{"compound": "NaNbO3", "space_group": "R3m", "expt.": "NaNbO3 (Pbcm): smallest direct gap = 4.45 eV (295 K, spectroscopic ellipsometry)", "method": "LDA (VWN)", "theoretical minimum vertical band gap [eV]": 3.210}
{"compound": "ordered W0.5Mo0.5O3", "space_group": "Pmm2", "system": "uniaxially strained by +1.5% along [100]", "method": "PBE", "distance from W to its farthest first-shell neighbor [angstrom]": 1.930, "mean lateral strain ε_lat [%]": -0.411}
{"compound": "GeSi2C3", "space_group": "C2/m", "method": "PBE", "heat of formation [eV/atom]": 0.52}
{"compound": "Cd3Hg2Zn2Te7", "space_group": "R3m", "system": "under biaxial strain of +1.5% in the (0001) plane", "method": "PBE", "cell volume per atom [A^3/atom]": 35.2}
{"compound": "alpha-Ag3VO4", "expt.": "volume = 14.55 Å³/atom (153 K, diffraction)", "method": "PBE", "cell volume per atom [A^3/atom]": 15.3}
{"compound": "ordered Sn0.5Si0.5C", "space_group": "P-4m2", "system": "under biaxial strain of +1% in the (100) plane", "method": "WC", "theoretical minimum vertical band gap [eV]": 1.903}
{"compound": "Ti2CdPb", "space_group": "Pmmm", "system": "under biaxial strain of -0.75% in the (001) plane", "method": "PBE", "distance from Pb to its farthest first-shell neighbor [angstrom]": 3.061, "lattice strain perpendicular to the (001) planes [%]": 0.557}
{"compound": "Fe2Co4InSi", "space_group": "R-3m", "system": "under biaxial strain of +1% in the (0001) plane", "method": "PBE", "magnetic moment [μB per atom]": 1.35}
{"compound": "ordered Sc0.75Al0.25N", "space_group": "Pmmm", "method": "LDA", "theoretical minimum vertical band gap [eV]": 0.166}
{"compound": "HoRe2Fe10", "space_group": "Immm", "method": "PBE", "cell volume per atom [A^3/atom]": 13.1}
{"compound": "SnGeTi4O12", "space_group": "C2", "method": "PBEsol", "remark": "doubtful", "electron effective mass [m0]": 1.89}
{"compound": "ordered Si0.5Ge0.5", "space_group": "P3m1", "system": "uniaxially strained by -0.5% along [1-100]", "method": "LDA", "mean lateral strain ε_lat [%]": 0.098}
{"compound": "WAsBr", "system": "freestanding sheet, +1% in-plane biaxial strain", "method": "PBEsol", "E_strain [meV per atom]": 2.105, "average in-plane stress (tensile positive) [N/m]": 1.120}
{"compound": "Sr2ZrSnO6", "space_group": "I4/m", "method": "MACE-MPA-0 (machine-learned potential)", "heat of formation [eV/atom]": -2.90}
{"compound": "TiTe2", "system": "sheet", "method": "HSE03", "remark": "doubtful: this k-mesh is coarse for a metal", "workfunction [eV]": 4.82}
{"compound": "AgZn2GaO4", "space_group": "P2/m", "method": "PET-OMat-S (machine-learned potential)", "cell volume per atom [A^3/atom]": 11.8}
{"compound": "Sr2HfRuO6", "space_group": "P4/mmm", "method": "SevenNet-l3i5 (machine-learned potential)", "heat of formation [eV/atom]": -2.55}
{"compound": "FeVN2Cl2", "space_group": "P-6m2", "system": "[1-100] axis strained by +2%, remaining dimensions unchanged", "method": "rev-vdW-DF2", "average nearest-neighbor distance ⟨dNN⟩ [angstrom]": 2.045, "smallest first-neighbour distance of iron [angstrom]": 2.421, "distance from Fe to its farthest first-shell neighbor [angstrom]": 2.430}
{"compound": "VMoS2Se2", "space_group": "P-6m2", "system": "at a pressure of 1.5 GPa", "method": "PBE+D3(BJ)", "magnetic moment [μB per atom]": 0.14}
{"compound": "TaMnNiAl", "space_group": "F-43m", "system": "on the lattice of TaMnIrAl", "method": "RPBE", "magnetic moment [μB per atom]": 0.00}
{"compound": "stishovite (SiO2)", "system": "at a pressure of 4 GPa", "expt.": "SiO2 (P42/mnm) at ambient pressure: optical gap = 8.75 eV (single crystal, 290 K, optical absorption threshold)", "method": "HSE06@PBE", "theoretical bandgap [eV]": 7.74}
{"compound": "VW", "space_group": "Cmmm", "system": "-1.5% biaxial strain in the (001) plane", "method": "CHGNet 0.3.0 (machine-learned potential)", "cell volume per atom [A^3/atom]": 14.8}
{"compound": "SiSe2", "space_group": "Ibam", "system": "under biaxial strain of +0.75% in the (100) plane", "method": "PBE+D3(BJ)", "E_strain [meV per atom]": 0.454, "⟨σ∥⟩ (tension positive) [GPa]": 0.422}
{"compound": "cubic NaTaO3", "space_group": "Pm-3m", "system": "at a pressure of 4 GPa", "method": "LDA", "remark": "doubtful", "electron effective mass [m0]": 0.38}
{"compound": "GaAlAs2", "space_group": "Ima2", "method": "PBEsol", "cell volume per atom [A^3/atom]": 23.0}
{"compound": "LiRh", "space_group": "P-6m2", "system": "under biaxial strain of -3% in the (0001) plane", "method": "PBEsol", "lattice strain perpendicular to the (0001) planes [%]": 0.824}
{"compound": "Na2O", "space_group": "Fm-3m", "system": "+1.2% uniaxial strain along [111]", "expt.": "unstrained Na2O (Fm-3m): volume = 14.25 Å³/atom (diffraction)", "method": "PET-OMat-S+D3(BJ) (machine-learned potential)", "cell volume per atom [A^3/atom]": 13.9}
{"compound": "Al4PAsSb2", "space_group": "I-4", "method": "PBE0", "theoretical minimum vertical band gap [eV]": 2.493}
{"compound": "ZnMn", "space_group": "Pm-3m", "expt.": "volume = 14.47 Å³/atom (diffraction)", "method": "PET-OMat-S (machine-learned potential)", "cell volume per atom [A^3/atom]": 13.6}
{"compound": "In3As2Sb", "space_group": "P2/m", "method": "r2SCAN", "heat of formation [eV/atom]": -0.10}
{"compound": "LaNi3", "space_group": "R-3m", "system": "under biaxial strain of +1% in the (0001) plane", "method": "CHGNet 0.3.0 (machine-learned potential)", "E_strain [meV per atom]": 1.335, "⟨σ∥⟩ (tension positive) [GPa]": 1.333}
{"compound": "Ag3Cu5O4", "space_group": "Cm", "system": "uniaxially strained by +1.6% along [001]", "method": "PBEsol", "distance from O to its farthest first-shell neighbor [angstrom]": 1.841, "mean lateral strain ε_lat [%]": -0.808}